DFT results

| Compound | Space group | System | Method | Result | measured |
|---|---|---|---|---|---|
| HfPtAl | Pnma | - | r2SCAN | density 12.75 g/cm3; decomposition energy (negative if stable) 23 meV atom⁻¹; E_coh per atom 6.31 eV atom⁻¹; total density of states (TDOS) at EF 0.44 per eV per atom | - |
| W31Ga | Fm-3m | (211) surface | r2SCAN | surface energy 3.66 J/m2 | - |
| strontium dioxide (SrO2) | C2/c | - | r2SCAN | average volume per atom 15.0 Å3/atom | SrO2 (I4/mmm): volume = 13.76 Å³/atom (diffraction) |
| HfPtZn2 | Cmcm | (150) surface | r2SCAN | surface energy 1.48 J/m2 | - |